DFT (PBEsol) run on ordered AlAs0.8Sb0.2 (space group I-4m2, #119), neutral Al vacancy (V_Al) (site 2 of 3), relative to the pure elements, supercell of 30 atoms finished: E_form = 3.90 eV
MACE-MPA-0 (machine-learned potential) run on hexagonal Li3P (space group P63/mmc), Si substituting for P, under +2% of biaxial strain in the (0001) plane, 1 in 18 finished: energy of substitution = 2.27 eV
DFT (PBE) run on NiAs-type VP (space group P63/mmc), (11-20) surface, 12.4 Å film finished: DOS within ~0.2 eV of EF = 0.775 states/eV per atom
HSE06 hybrid DFT run on CeZrO2S2 (space group R3m, #160) finished: theoretical band gap = 2.18 eV
r2SCAN meta-GGA run on bismuth telluride (Bi2Te3) (space group C2/m, #12) finished: theoretical band gap = 0.56 eV [measured: Bi2Te3 (rhombohedral tetradymite, R-3m): band gap 0.17 eV]
DFT (PBE) run on rocksalt lithium chloride, (001)-oriented surface, 7.7-Å-thick slab finished: ionisation energy = 7.01 eV
HSE06@PBE run on silver selenide (Ag2Se) (space group Cmcm, #63), (100)-oriented surface, 9.2-Å-thick slab finished: theoretical direct band gap = 2.162 eV [measured: bulk Ag2Se (β, orthorhombic, P212121): band gap 0.15 eV (bulk)]
SevenNet-0 (machine-learned potential) run on schiavinatoite (BNbO4), (110)-oriented surface, 6.7-Å-thick slab finished: specific surface energy = 1.23 J/m2
rSCAN run on Sr, (311) film, about 8 Å thick, with Pb for the outermost Sr (remark: doubtful) finished: electron work function = 2.85 eV
DFT (PBEsol) run on Nb2GaC MAX phase (space group P63/mmc), neutral C vacancy, 32-atom cell finished: DOS within ~0.4 eV of EF = 0.471 states/eV per atom
DFT (PBEsol) run on Heusler LiAg2In, neutral In vacancy (V_In), 32-atom supercell finished: DOS within ~0.4 eV of EF = 0.283 states/eV per atom
DFT (PBEsol) run on Hf2ZrWO8 (space group P-4m2, #115) finished: formation energy = -2.98 eV/atom
HSE06@PBE run on 2H-zinc sulfide, (11-20)-oriented surface, 7.6-Å-thick slab finished: theoretical band gap = 3.93 eV [measured: bulk ZnS (2H, P63mc): band gap 3.91 eV (2 K, gap at Gamma)]
DFT (PBE) run on cuprostibite (dicopper antimonide) finished: atomic volume = 16.6 A^3/atom [measured: volume 16.28 Å³/atom (diffraction)]
PET-OMat-S (machine-learned potential) run on ordered In0.75Ga0.25Sb (space group Pm, #6) finished: formation energy = -0.11 eV/atom
PW91 run on 1T-Li2MnO2, (0001)-oriented surface, 10.5-Å-thick slab (remark: doubtful: it includes the strain energy of another functional's geometry) finished: specific surface energy = 0.48 J/m2
DFT (PBEsol) run on LiCa2Mg2B3N6 (space group Fmmm) finished: theoretical band gap = 1.97 eV
PET-MAD-S 1.6 (machine-learned potential) run on HfZr2TiN4 (space group P4/mmm, #123) finished: formation energy = -1.93 eV/atom
r2SCAN meta-GGA run on indium oxide (In2O3) (space group Pbcn, #60), neutral O vacancy (V_O) (site 1 of 2), 40-atom supercell finished: average outward breathing displacement of the defect's nearest neighbours = -0.027 Å, maximum host-atom displacement = 0.180 Å
r2SCAN meta-GGA run on PdNiSi (space group P31m, #157), Zn at the Si position (Zn_Si) (next to 6 Ni and 3 Pd), site fraction 1/9 finished: energy of substitution = 1.82 eV
r2SCAN meta-GGA run on Ti3Sb (space group Pm-3n, #223), neutral antisite Ti on the Sb sublattice (Ti_Sb), 32-atom host supercell, Ti-rich regime finished: E_form = -0.05 eV
DFT (PBE) run on ordered Sn0.5Si0.375Ge0.125 (space group Cm, #8) finished: calculated density = 4.641 g cm⁻³, average nearest-neighbor distance = 2.523 Å, lattice parameter a = 15.93 Å, lattice constant b = 4.311 Å, cell length c = 7.437 Å, lattice parameter β (conventional cell) = 117.7 deg
DFT-LDA run on gold (Au), (111) slab, thickness t ≈ 12 Å finished: lattice parameter a = 2.866 Å, average nearest-neighbor distance = 2.860 Å, vertical distance between the top and bottom atoms = 9.358 Å
PET-OMat-S+D3(BJ) (machine-learned potential) run on defect chalcopyrite zinc aluminum selenide finished: GH = 28.25 GPa, isotropic Young's modulus in the Voigt–Reuss–Hill (VRH) scheme = 69.87 GPa, elastic stiffness c11 = 64.99 GPa, elastic stiffness c12 = 30.73 GPa, elastic stiffness c13 = 34.13 GPa, elastic stiffness c33 = 70.72 GPa
PET-OMat-S (machine-learned potential) run on Mn2SeTe (space group R3m) (remark: not the ground state) finished: atomic volume = 28.9 A^3/atom
rigid-ion Morse (force field) run on Ba2SrCaTi4O12 (space group Imm2) (remark: doubtful: the cell and its end members may not have kept one structure) finished: ΔH_mix relative to BaSrTi2O6 (Cm) and BaCaTi2O6 (Cm) = 1.692 meV/atom
rSCAN run on TiPdSi2 (space group Pmn21, #31), (100)-oriented surface, 7.8-Å-thick slab finished: electron work function = 4.70 eV
DFT (PBEsol) run on Sc2AlInN4 (space group Cm) finished: atomic volume = 10.9 A^3/atom
DFT (PBE) run on Co2ZrSi2 (space group I4/mmm) finished: DOS within ~0.4 eV of EF = 0.560 states/eV per atom
r2SCAN meta-GGA run on Hf2Ga (space group I4/mcm) finished: atomic volume = 19.5 A^3/atom [measured: volume 19.74 Å³/atom (diffraction)]
RPBE run on rutile hafnium oxide, (001)-oriented surface, 6.4-Å-thick slab finished: theoretical band gap = 4.36 eV [measured: bulk HfO2 (amorphous): band gap 5.7 eV (electron energy loss spectroscopy)]
DFT (PBE) run on MgO (space group F-43m), (110) surface, 4.9 Å film finished: average nearest-neighbor distance = 1.920 Å, height difference between the highest and lowest nuclei in the film = 3.169 Å, shortest interatomic distance d_min = 1.888 Å